Simulation summary

zircon-type LuPO₄, (1 1 0) slab, 9.6 Å thick / HSE06@PBE / computed band gap 6.53 eV [lab value: bulk LuPO4 (I41/amd): band gap 8.27 eV (approximate value)]
SnGeBi₄Se₈ (space group Cm), free-standing 2D crystal, N = 2 layers / r2SCAN+D3(BJ) / computed band gap 0.00 eV
HfTaTi2O8 (space group C2/m) / LAK / computed band gap 0.00 eV
Ga₂PAs (space group C2/m), (1 0 0) slab, 13.1 Å thick / HSE06@PBE / computed band gap 0.70 eV [lab value: bulk Ga2PAs (alloy, F-43m): band gap 2.0 eV (300 K)]